Simulation summary

compound & symmetry & case & theory & remark & result & expt. \\
\hline
PbSi5C6 & #156 & Ga-for-Si substitution (Ga_Si) (site 1 of 5), on 1 of 15 sublattice sites & GFN1-xTB (tight binding) & - & calculated widest gap near the Fermi level 2.128 eV; calculated gap between filled and empty levels 0.000 eV & - \\
Mg2Hf3O8 & P63mc & In substituting for Mg (4-fold site), 1 in 4 & PBEsol & doubtful & net spin moment of the cell 0.123 μB; largest spin moment on one atom 0.040 μB & - \\
(11-20)-oriented GaInS3 surface & #161 & film thickness 6.4 Å & PBE & - & electron affinity 5.08 eV & - \\
PbBr2 (lead(II) bromide) & #64 & 2D sheet, 4L & LAK & - & electron affinity 4.14 eV & - \\
(1 0 0)-oriented InNiPdSb surface & #31 & film thickness 5.5 Å & optB88-vdW & doubtful: it includes the strain energy of another functional's geometry & surface energy 1.20 J/m2 & - \\
HgS (mercuric sulfide) & - & (110)-oriented slab, ca. 10 Å thick, outermost sulfur exchanged for selenium & LDA & - & calculated band gap 0.36 eV & - \\
MgZnO2 & C2/m & (010) surface, 7.5 Å film & r²SCAN+D3(BJ) & - & calculated smallest direct gap 1.415 eV & MgZnO2 (alloy, P63mc): band gap 4.5 eV (film) \\
SrSO3 (strontium sulfite) & #11 & B-for-S substitution (B_S), on 1 of 6 sublattice sites & PBEsol & - & net spin moment of the cell 0.996 μB; largest spin moment on one atom 0.152 μB & - \\
Al8Ni3CoFe4 & #221 & - & EAM (force field) & - & transverse speed of sound in a polycrystal 2.638 km/s; elastic Debye temperature 372.2 K & - \\
Ni3VScN5 & #38 & - & PBEsol & - & volume 13.7 Å³/atom & - \\
MoSeTe & #31 & - & MS2 & - & density of states within about 0.4 eV of the Fermi level 0.286 states/eV per atom & - \\
(0 0 1)-oriented C11b niobium disilicide surface & - & film thickness 8.2 Å & r2SCAN & - & work function 4.18 eV & NbSi2 (P6222): work function 4.18 eV (298 K) \\
AlBN2 & - & 2D sheet & HSE06 & - & electron affinity 1.66 eV & - \\
α-tin & #227 & - & RPBE & - & density of states within about 0.4 eV of the Fermi level 0.113 states/eV per atom; highest zone-centre vibration of the computed cell 169.8 cm⁻¹ & - \\
KLi2PS4 & I-42m & (100) surface, 9.8 Å film & PBE & - & mean distance to the nearest neighbour 2.307 Å; distance between the film's outermost nuclei 8.974 Å; shortest distance between two atoms 2.037 Å & - \\
(1 1 0)-oriented zinc-blende mercuric selenide surface & - & film thickness 11.1 Å & TPSS & - & electron affinity 4.94 eV & - \\